DFT results

compound	symmetry	system	method	remark	computed least direct gap [eV]	experimental value
Bi₂Mo₃O₁₂	P2₁/c	r²SCAN-relaxed geometry	TASK	-	3.34	band gap = 2.88 eV
pseudo-hollandite TlCr₅Se₈	-	-	RPBE	-	0.76	-
chalcopyrite CuAlS₂	I4̄2d	r²SCAN-relaxed geometry	HISS	-	3.63	band gap = 3.5 eV (chalcopyrite, direct)
T′-Nd₂CuO₄	-	structure from r2SCAN with a Hubbard U correction	r2SCAN0	4f levels left out	4.22	-
Na2Zn3(SeO3)4	C2/c	on the r2SCAN structure	HLE17	-	4.52	-
monoclinic TlGaSe₂	C2/c	using the r2SCAN-rVV10 relaxed structure	evGW0	-	2.51	-
CsErZnTe₃	Cmcm	-	r2SCAN0	4f levels left out	3.05	band gap = 2.12 eV (approximate value)
perite (PbBiO₂Cl)	-	-	HSE06+D3	-	3.00	optical gap = 2.45 eV (at an unstated temperature, by diffuse reflectance, on a powder)